Simulation summary

PBEsol gives hafnon (hafnium silicate) (ε_[001] = +0.5%, uniaxial) a calculated E_g (direct) of 5.767 eV.

HSE06 gives Al3AsInP3 (Amm2) (pressure: 2 GPa) a calculated E_g (direct) of 1.751 eV.

B3LYP gives BaSi6N8O (Imm2) (at 6 GPa) a calculated E_g (direct) of 6.222 eV.

MS0 predicts that alpha-bismuth oxide (P21/c) ((001) plane strained biaxially by +1.6%, remaining dimensions unchanged) has a calculated E_g (direct) of 2.783 eV. When unstrained Bi2O3 (β, tetragonal, P-421c) is measured, the band gap is 2.58 eV.

evGW0@PBEsol gives barium oxide (P63/m) a calculated E_g (direct) of 3.030 eV. In experiments on BaO (NaCl type, Fm-3m), the smallest direct gap is 3.98 eV (single crystal, 2 K, direct gap at X point).

HISS predicts that WMoSe4 (Cm) (at 4 GPa) has a calculated E_g (direct) of 1.831 eV. Measurements on WMoSe4 (alloy, P63/mmc) at ambient pressure find a smallest direct gap of 1.56 eV (optical absorption at room temperature).

HSEsol gives CGa2S (I-42d) (biaxial ε_∥ = -1.2%, (100) plane) a calculated E_g (direct) of 2.337 eV.

HISS gives Cl5Cs2GeI (I4mm) (biaxial ε_∥ = -0.75%, (110) plane) a calculated E_g (direct) of 2.535 eV.

SG4 gives magnesium nitride (P63/mmc) (biaxial ε_∥ = -0.75%, (0001) plane) a calculated E_g (direct) of 1.269 eV. When unstrained Mg3N2 (Ia-3) is measured, the band gap is 2.8 eV.

PBEsol0 predicts that zinc sulfide (P63mc) has a calculated E_g (direct) of 3.922 eV. Experimentally, ZnS (sphalerite, F-43m) has a band gap of 3.6 eV.

HSE06 predicts that AsBi2Ca4SbZn2 (Cm) has a calculated E_g (direct) of 0.790 eV.

r2SCAN+D3(BJ)-ATM gives ZrSnSSe3 (P3m1) (at 0.5 GPa) a calculated E_g (direct) of 1.284 eV.

r2SCAN predicts that hexagonal lithium peroxide (-1.5% uniaxial deformation along [11-20], cell otherwise fixed) has a calculated E_g (direct) of 2.741 eV. As measured, unstrained LiO (P63/mmc) has an optical gap of 3.0 eV (powder, 295 K, UV/Vis diffuse reflectance).

HSE06+D3 gives ClH6IO2 (R3m) (biaxial ε_∥ = -3%, (0001) plane) a calculated E_g (direct) of 5.554 eV, an E_strain of 2.430 meV atom⁻¹ and a mean biaxial stress (tension positive) of -0.821 GPa.

DSH predicts that zinc-blende aluminum phosphide has a calculated E_g (direct) of 4.295 eV. When it is measured, the smallest direct gap is 3.62 eV (zincblende, 298 K).

HSE06+D3(BJ) predicts that antimony selenobromide (P3m1) (lattice fixed to that of SbSeCl) has a calculated E_g (direct) of 1.070 eV.

MS0 gives In2Te5 (C2/m) (+1.5% uniaxial strain along [010]) a calculated E_g (direct) of 1.188 eV.

BLYP gives H2HfSe (R3m) a calculated E_g (direct) of 1.008 eV.

LDA predicts that AlCl2InO2 (Pmm2) has a calculated E_g (direct) of 3.419 eV.

r2SCAN predicts that CdPbSSe (P3m1) (on the lattice of CdHgSSe) has a calculated E_g (direct) of 1.450 eV.

HSE06 predicts that HfS8Sn2Zr (C2/m) has a calculated E_g (direct) of 1.205 eV.

LDA predicts that CsLuSeTe (R3m) has a calculated E_g (direct) of 1.554 eV.

CAM-B3LYP gives Ge2NbO6Sc (Amm2) a calculated E_g (direct) of 7.123 eV.

HSE06 gives ZnPbHg2SeTe3 (Pmm2) a calculated E_g (direct) of 0.966 eV.

HSE06 predicts that aluminum monosulfide (R-3m) has a calculated E_g (direct) of 3.316 eV.

rVV10 predicts that rock-salt yttrium nitride (Fm-3m) has a calculated E_g (direct) of 0.642 eV. When it is measured, the smallest direct gap is 1.45 eV (powder, optical absorption edge).

HSE06+D3(BJ) predicts that MgIn2SnO6 (P-3m1) has a calculated E_g (direct) of 1.442 eV.

HSE06 predicts that LiSr4B3N6 (Im-3m) (on the lattice of LiCa4B3N6) has a calculated E_g (direct) of 4.527 eV.

HSE06 predicts that hafnium oxide (P42/nmc) has a calculated E_g (direct) of 6.466 eV. When HfO2 (monoclinic, P21/c) is measured, the smallest direct gap is 5.61 eV (powder, 300 K, diffuse reflectance).

HLE17 gives K5H4F (Immm) a calculated E_g (direct) of 5.346 eV.

r2SCAN predicts that CuScSe3Zn (Cm) (lattice fixed to that of CuZnGaSe3) has a calculated E_g (direct) of 1.448 eV.

ωB97X gives Ba2CaPbTe4 (P2/m) a calculated E_g (direct) of 6.718 eV.